orthorhombic Ge5SiC in Imm2, indium replacing germanium (site 7 of 10), x_In = 10% by DFT-HSE06 (remark: doubtful) → density of states within about 0.4 eV of the Fermi energy 0.097 states/eV per atom
thortveitite-type In2Si2O7 by DFT-r2SCAN → a-axis length 6.650 Å, unit-cell edge length b 8.634 Å, length of lattice vector c 4.711 Å, angle between the a and c axes of the conventional cell 102.8 degrees [expt.: a = 6.626, b = 8.604, c = 4.707 Å (single crystal, 300 K, single-crystal X-ray diffraction, on the paper's own axes)]